Ga2Al2SbAs3 (space group R3m) by LDA → computed E$_{gap}$ 0.00 eV
BaSrZrTiO$_6$ (space group F$\bar{4}$3m) by PBE → enthalpy of formation -3.20 eV per atom
GaAlSeS2 (space group Cm) by PBEsol → mean separation ⟨d⟩ between sulfur and its 3 closest neighbors 2.397 Å, mean separation ⟨d⟩ between selenium and its 3 closest neighbors 2.444 Å
(110) C surface (space group Fd$\bar{3}$m), 5.0 Å film with H-terminated surfaces by PBEsol → CBM depth below vacuum 1.13 eV
(100) epsilon-Au$_3$In surface, 9.6 Å thick film by PBE → electron work function 4.81 eV
CuGa$_5$Se$_8$ (space group P$\bar{4}$2m) by PBEsol → unit cell dimension a 5.445 Å, unit cell dimension c 11.06 Å
LaY$_3$P$_4$ (space group I4/mmm), neutral Y vacancy (VY) (site 2 of 2), supercell of 32 atoms by vdW-DF-C09 → DOS within ~0.4 eV of E$_F$ 0.337 states/eV per atom
L12 ScPt$_3$, neutral antisite Pt on the Sc sublattice (PtSc), Pt-rich limit, 32-atom supercell by MACE-MPA-0 (machine-learned potential) → defect formation enthalpy ΔH$_f$ 0.15 eV
(100) Mn$_2$InB$_2$ surface (space group Cmmm), 8.6 Å thick film by PBEsol (remark: doubtful) → surface energy γ 2.68 J/m^2
Ga$_5$AsSb$_4$ (space group R3m), Te-for-Sb substitution (TeSb) (site 1 of 4), dopant: Te, 25% by PBE+rVV10L → DOS within ~0.4 eV of E$_F$ 0.271 states/eV per atom
Ga$_2$AlAs$_2$P (space group I$\bar{4}$m2) by PBE → unit cell dimension a 4.003 Å, unit cell dimension c 17.00 Å, crystallographic density D$_x$ 4.234 g/cm3, average distance from each atom to its closest neighbor 2.440 Å, mean separation ⟨d⟩ between arsenic and its 4 closest neighbors 2.472 Å
(010) TiRuO$_4$ surface (space group Cmmm), 13.3 Å thick film by revPBE → electron work function 5.74 eV
(010) NbMo surface (space group Cmmm), 13.8 Å thick film by AM05 (remark: doubtful: it includes the strain energy of another functional's geometry) → surface energy γ 2.82 J/m^2
SrCaSn (space group Pnma) by MACE-MPA-0 (machine-learned potential) → average volume per atom 34.6 Å³/atom; vs experimental value: volume = 35.12 Å³/atom (diffraction)
Sc$_3$In$_2$N$_5$ (space group R$\bar{3}$m) by LDA (remark: doubtful: it includes the strain energy of another functional's geometry) → enthalpy of formation -1.43 eV per atom
CdMgCl4, sheet by HSE06@PBE → ionization energy 8.96 eV
(100) TiSi surface (space group Cmmm), 5.4 Å thick film by r2SCAN+rVV10 → DOS within ~0.2 eV of E$_F$ 0.755 states/eV per atom
Ga$_2$Al$_3$Sb$_5$ (space group Cm), Ge-for-Ga substitution (GeGa) (site 1 of 2), substitution level 1/6 by LDA → computed E$_{gap}$ (HOMO-LUMO) 0.000 eV
(0001) α-quartz SiO$_2$ surface (space group P3$_2$21), 7.3 Å thick film by r2SCAN → computed E$_{gap}$ 4.22 eV; vs experimental value: bulk SiO2 (quartz, P3121): band gap = 9.0 eV (approximate)
BaBiO2Cl (space group Cmcm) by PBEsol → average electronic part of the relative permittivity 4.306, directionally averaged long-wavelength refractive index 2.075
TiSn3S8 (space group R-3m), neutral Sn vacancy, 24-atom cell, from the pure elements by PBEsol → defect formation enthalpy ΔH$_f$ 1.90 eV
(001) MgO surface, 4.2 Å thick film by LDA → surface energy γ 1.17 J/m^2; vs experimental value: surface energy = 1.15 J/m² (single crystal, (001) face, 298 K, in air, cleavage)
Zr$_2$CoNi$_3$Si$_4$ (space group C222) by SevenNet-l3i5 (machine-learned potential) → average volume per atom 13.8 Å³/atom
(10$\bar{1}$0) MoAl$_5$ surface (space group P6$_3$22), 8.5 Å thick film by r2SCAN (remark: doubtful: it includes the strain energy of another functional's geometry) → surface energy γ 2.11 J/m^2